Formula  Space group  System  Functional  Remark  Result  lab value
Ti2GeSi3  C222  +5.4% shear strain between [010] and [001]  r2SCAN  -  density of states within about 0.4 eV of the Fermi level 0.340 states/eV per atom; energy relative to the unstrained cell 11.11 meV/atom; shear stress 4.484 GPa  -
Ba₃TaRu₂O₉  P4/mmm  -  r2SCAN  not the ground state  density of states within about 0.4 eV of the Fermi level 0.284 states/eV per atom; spin polarisation near the Fermi level -57.86 %; largest spin moment on one atom 0.921 μB  -
Ga2PBr  P3m1  -  PBE  -  density of states within about 0.4 eV of the Fermi level 0.142 states/eV per atom  -
TiTaNbC₃  P3̄m1  P-3m1 order with 33% unlike pairs  PBEsol  -  density of states within about 0.4 eV of the Fermi level 0.314 states/eV per atom; energy relative to the P3m1 order 0.221 meV/atom  -
Zr₄Nb₂C₃N₃  P3̄m1  +2.4% uniaxial strain along [11-20]  PBE  -  density of states within about 0.4 eV of the Fermi level 0.296 states/eV per atom  -
MnFe2Ni9  Cmmm  -  PBEsol  -  density of states within about 0.4 eV of the Fermi level 0.834 states/eV per atom; spin polarisation near the Fermi level -33.95 %; largest spin moment on one atom 3.225 μB  -
Ru₃RhCo₂Al₆  Cm  -  PBEsol  doubtful  density of states within about 0.4 eV of the Fermi level 0.473 states/eV per atom  -
WMo₂ReS₈  P3m1  +3% shear strain between [1-100] and [11-20]  GFN1-xTB (tight binding)  -  density of states within about 0.4 eV of the Fermi level 0.285 states/eV per atom  -
Ag3Cu4Al5  Cmm2  -  PBE  doubtful  density of states within about 0.4 eV of the Fermi level 0.280 states/eV per atom  -
Ni₆GeSi₅  Pmm2  -3.6% biaxial strain in the (001) plane  LDA  -  density of states within about 0.4 eV of the Fermi level 0.273 states/eV per atom  -
Au₇Ag₃Sn₂Bi₃  P3m1  at 3 GPa  PBEsol  -  density of states within about 0.4 eV of the Fermi level 0.348 states/eV per atom  -
ZrNbN₂  P3̄m1  -  WC  -  density of states within about 0.4 eV of the Fermi level 0.413 states/eV per atom  -
Ga8Te3Se2S3  P4mm  -  PBE  -  density of states within about 0.4 eV of the Fermi level 0.356 states/eV per atom  -
PbSn₂  P2  -  r2SCAN  doubtful  density of states within about 0.4 eV of the Fermi level 0.438 states/eV per atom  -
VO  I4/mmm  -  LDA  -  density of states within about 0.4 eV of the Fermi level 0.802 states/eV per atom; largest spin moment on one atom 1.423 μB  -
C14 ZrAl₂  -  at 4.5 GPa  r2SCAN  -  density of states within about 0.4 eV of the Fermi level 0.326 states/eV per atom  -
Si6C5Ge  P3m1  at 1.5 GPa  GFN1-xTB (tight binding)  -  density of states within about 0.4 eV of the Fermi level 0.186 states/eV per atom  -
Rh₂NiAgAl₁₂  I4/mmm  at 2 GPa  LDA  -  density of states within about 0.4 eV of the Fermi level 0.353 states/eV per atom  -
TaNbN₂  Pmm2  Pmm2 order with 17% unlike pairs  PBE  -  density of states within about 0.4 eV of the Fermi level 0.087 states/eV per atom  -
Nb5N6  P63/mcm  -1% biaxial strain in the (11-20) plane  r2SCAN  doubtful  density of states within about 0.4 eV of the Fermi level 0.276 states/eV per atom  -
CuMnSb  I4̄m2  +1% biaxial strain in the (001) plane  PBE  -  density of states within about 0.4 eV of the Fermi level 0.373 states/eV per atom; largest spin moment on one atom 3.953 μB; energy relative to the unstrained cell 0.873 meV/atom; mean in-plane stress, positive in tension 0.952 GPa  unstrained CuMnSb (F-43m): ordered moment 3.8 μB (single crystal, for Mn, single-crystal neutron diffraction at low temperature)
PbSiGe₂  Ima2  C2 order  optB88-vdW  -  density of states within about 0.4 eV of the Fermi level 0.153 states/eV per atom  -
Ge₂Bi₄Se₃Te₅  R3m  -  optB88-vdW  -  density of states within about 0.4 eV of the Fermi level 0.399 states/eV per atom  -
ZrFe₆Ge₆  P6/mmm  -1.2% biaxial strain in the (11-20) plane  PBEsol  -  density of states within about 0.4 eV of the Fermi level 0.984 states/eV per atom; spin polarisation near the Fermi level -40.70 %; largest spin moment on one atom 1.381 μB; energy relative to the unstrained cell 4.226 meV/atom; mean in-plane stress, positive in tension -4.035 GPa  unstrained ZrFe6Ge6 (P6/mmm): ordered moment 1.96 μB (for Fe, 2 K, powder neutron diffraction)